Simulation summary

formula  space group  system  method  remark  result  measured
Mo2SeTe3  -  atomically thin sheet, uniaxial strain εxx = -0.5%, x ∥ shortest lattice vector  PBE  doubtful  electron affinity 3.94 eV  -
C2I2LaY  Cm  biaxial ε∥ = +2.4%, (001) plane  vdW-DF-cx  -  density of states within about 0.2 eV of the Fermi level 0.303 states/eV per atom; energy relative to the unstrained cell 7.561 meV/atom; mean in-plane stress, positive in tension 1.881 GPa  -
Ge3N8Si2Sn  Pm  applied [001]–[010] shear of +2.25%  HSE06  -  calculated band gap 3.69 eV  -
CoPtSi4  R-3m  -  r2SCAN  -  density of states within about 0.4 eV of the Fermi level 0.209 states/eV per atom  -
cubic O3SnSr  -  -  PBEsol  -  lowest optical phonon at the zone centre (negative if imaginary) 59.49 cm⁻¹; mean electronic relative permittivity 4.304; long-wavelength refractive index (mean over directions) 2.075; birefringence (extraordinary less ordinary index) 0.000  -
Al3Ga5Se8  P3m1  applied [1-100]–[0001] shear of +3.38%  PET-OMAD-S+D3(BJ) (machine-learned potential)  -  energy relative to the unstrained cell 0.999 meV/atom; shear stress 0.399 GPa  -
OZn  -  biaxial ε∥ = +0.75%, (0001) plane  rigid-ion Morse (force field)  -  energy relative to the unstrained cell 0.739 meV/atom; mean in-plane stress, positive in tension 1.337 GPa  -
B2CoFe  P21/m  +2% strain applied along the [100] axis  LDA  -  calculated band gap 0.00 eV  -
Rb2CaH2Cl2  P4/mmm  -  SevenNet-l3i5+D3(BJ) (machine-learned potential)  -  formation energy -1.35 eV/atom  -
Ga2S2Te  I4/mmm  -  rSCAN  -  density of states within about 0.2 eV of the Fermi level 0.675 states/eV per atom  -
InBi  Pmmn  -  r2SCAN  -  elastic Debye temperature 139.9 K  InBi (P4/nmm): Debye temperature = 139.8 K (calorimetric, low-temperature specific heat)
CuTi  P4/nmm  biaxial ε∥ = -1.5%, (001) plane  PET-MAD-S 1.6 (machine-learned potential)  -  volume 13.9 Å³/atom  unstrained CuTi (P4/nmm): volume = 14.22 Å³/atom (diffraction)
stannite Cu2GeSe4Zn  -  at the lattice parameters of Cu2ZnSnSe4  r2SCAN  -  mean distance to the nearest neighbour 2.456 Å; mean distance from the Ge site to its 4 nearest neighbours 2.453 Å  -
Al7NiPt2Ru4  P4mm  +2.4% strain applied along the [110] axis  r2SCAN  -  volume 13.5 Å³/atom  -
Al2BN3  P63mc  -  PBE  -  volume 9.1 Å³/atom  -
IrMn6Pt  P-6m2  biaxial ε∥ = +1.5%, (0001) plane  PBE  -  volume 12.1 Å³/atom  -
Sn3C5  P-43m  -  PBE  -  lowest optical phonon at the zone centre (negative if imaginary) 141.9 cm⁻¹  -
B3CrTi  Cmcm  -  WC  -  magnetic moment 0.19 μB/atom  -
BC2N  P2221  biaxial ε∥ = -2.4%, (010) plane  PBE  -  static dielectric constant 6.6  -
AgCl6Cs2Sc  P4/mmm  -  PET-MAD-S 1.6 (machine-learned potential)  -  volume 29.6 Å³/atom  -
AlInN4Sc2  Cmmm  -2% strain applied along the [100] axis  LAK  -  calculated smallest direct gap 1.530 eV  -
Na2ZnSi2O6  Fdd2  +1.5% uniaxial strain along [010]  PBE+D4  -  calculated smallest direct gap 3.830 eV  -
hexagonal close-packed La  -  +1.6% biaxial (0001) strain at constant perpendicular cell length  BLYP  -  calculated band gap 0.00 eV  unstrained La (phase not stated): band gap = 0 eV (a metal, no gap)
GaIn3Mg2O8  R-3m  -  PBEsol  -  formation energy -2.02 eV/atom  -
AuCoSn8  C222  -  PBEsol  -  volume 23.1 Å³/atom  -
In2SSe  P3m1  -  r2SCAN  -  calculated smallest direct gap 1.010 eV  -
HfZr2VO8  Amm2  -  r2SCAN+rVV10  -  largest spin moment on one atom 1.031 μB  -
S  P3221  -  PBE+D3(BJ)  -  electron effective mass 1.29 m_e  -
spinel N4Sn3  -  -  PBEsol  -  volume 13.2 Å³/atom  -
h-BaO3Ti  -  uniaxially strained by +2% along [0001], zero transverse strain  rigid-ion Morse (force field)  -  energy relative to the unstrained cell 5.038 meV/atom; uniaxial stress, positive in tension 5.960 GPa  -
Al4PAs2Sb  P3m1  on the lattice of Ga4PAs2Sb  PBEsol  doubtful  electron effective mass 0.18 m_e  -
N4O6Ti5Zr  Cm  -  MACE-MPA-0+D3(BJ) (machine-learned potential)  -  shear modulus (Hill average) 71.82 GPa; Young's modulus (Hill average) 187.9 GPa; Poisson's ratio (Hill average) 0.308; longitudinal speed of sound in a polycrystal 7.874 km/s; transverse speed of sound in a polycrystal 4.147 km/s; elastic Debye temperature 603.1 K  -